Simulation summary

SrAl2ZrO6 (R32) was studied in SCAN (remark: doubtful), where its orientationally averaged effective hole mass (harmonic average) equals 1.779 m_e.
Within PBEsol, VWZr₂O₈ (Cmmm) is found to have a net magnetization of 0.25 μB/atom.
SnZnF₆ (Pm) (-4.5% biaxial strain parallel to (100)) was studied in PBE, where its maximum distance from Zn to its first-shell neighbors equals 2.063 Å and its strain component in the direction normal to (100) equals 2.468 %.
Within r2SCAN, NaAsSe₂ (R3̄m) is found to have a ρ_calc of 4.608 g/cm³, a mean distance to the closest neighbouring atom of 2.788 Å, an a of 3.914 Å, a c of 20.85 Å and a mean distance d_avg of the 6 nearest atoms from the Na site of 2.992 Å.
wurtzite ZnSe (P63mc) (+1.6% uniaxial strain along [0001]) was studied in PBE, where its a equals 4.036 Å, its c equals 6.758 Å, its ρ_calc equals 5.028 g/cm³, its mean distance to the closest neighbouring atom equals 2.487 Å, its shortest center-to-vertex distance in the Zn coordination polyhedron equals 2.487 Å and its maximum distance from Zn to its first-shell neighbors equals 2.510 Å. Experimentally, unstrained ZnSe (wurtzite, P63mc) has a = 3.996, c = 6.55 Å and a density of 5.266 g/cm³.
Within PBEsol, MnZnTe₂ (Pmmm) (+1.5% biaxial strain parallel to (010)) is found to have a maximum distance from Zn to its first-shell neighbors of 2.879 Å and a strain component in the direction normal to (010) of -1.199 %.
ordered In₁.₅Al₀.₅O₃ (R3) (+3.6% shear deformation between [11̄00] and [0001]) was studied in PBE, where its mean distance to the closest neighbouring atom equals 2.011 Å, its shortest center-to-vertex distance in the In coordination polyhedron equals 2.116 Å and its maximum distance from In to its first-shell neighbors equals 2.367 Å.
SnCu₂Ag (F4̄3m) was studied in PET-OMat-S (machine-learned potential), where its E_f equals 0.12 eV/atom.
ReY₂O₅ (P4/n) was studied in PBE, where its orientationally averaged effective hole mass (harmonic average) equals 1.773 m_e.
ordered MgS₀.₅Se₀.₅ (Ima2) was studied in PW91, where its relative energy vs. P4̄m2 ordering equals 1.166 meV per atom.
Bi₂PbCu (P4/mmm) was studied in PBEsol, where its volume per atom equals 25.4 Å3/atom.
PdCuNaH₄ (I4̄m2) was studied in SCAN, where its calculated energy band gap equals 0.00 eV.
Within PET-OMat-S+D3(BJ) (machine-learned potential), Sb₂Se₂Te (R3m) (ε_biax = +2% in the (0001) plane, all other strains zero) is found to have an E(ε) − E(0) of 5.731 meV per atom and an avg. in-plane stress (+ = tension) of 1.649 GPa.
Within PET-OMat-S (machine-learned potential), Ge3Si3N8 (C2) (remark: without LO-TO splitting) is found to have an ω_max(Γ) of 894 1/cm.
Within PBE, ReMgSr₂O₆ (Fm3̄m) (under 20 GPa) is found to have a net magnetization of 0.00 μB/atom.
ordered In₀.₅Ga₀.₅As₀.₅Sb₀.₅ (Pmm2) (-0.75% uniaxial strain parallel to [010]) was studied in PBE, where its calculated energy band gap equals 0.00 eV.
PdCoFe₂ (P4/mmm) (-1.5% biaxial strain parallel to (001)) was studied in r2SCAN, where its calculated energy band gap equals 0.00 eV.
Within PBE, a sheet of TiReSe4 is found to have an electron work function of 5.27 eV.
Within r2SCAN, LaSrAgTeO₆ (F4̄3m) is found to have a volume per atom of 14.2 Å3/atom.
Within PBEsol, CaCu5-type Ni₅La (P6/mmm) is found to have a volume per atom of 13.7 Å3/atom. As measured, it has a volume of 14.46 Å³/atom (diffraction).
ordered NbAs₀.₇₅P₀.₂₅ (C2) (-0.8% biaxial strain parallel to (010)) was studied in r2SCAN, where its volume per atom equals 17.0 Å3/atom.
TaO₂F (P4₂/mmc) (under 3 GPa) was studied in revPBE, where its calculated energy band gap equals 2.15 eV. When TaO2F (perovskite-type with empty A site, Pm-3m) at ambient pressure is measured, the band gap is 4.1 eV (powder, diffuse reflectance).
tetra-auricupride (CuAu) (+0.5% biaxial strain parallel to (001)) was studied in EAM (force field), where its volume per atom equals 14.1 Å3/atom. Measurements on unstrained CuAu (P4/mmm) find a volume of 14.39 Å³/atom (diffraction).
ordered Cd₀.₂₅Hg₀.₇₅S₀.₂₅Te₀.₇₅ (Pmm2) was studied in PET-OMAD-S (machine-learned potential), where its volume per atom equals 32.0 Å3/atom.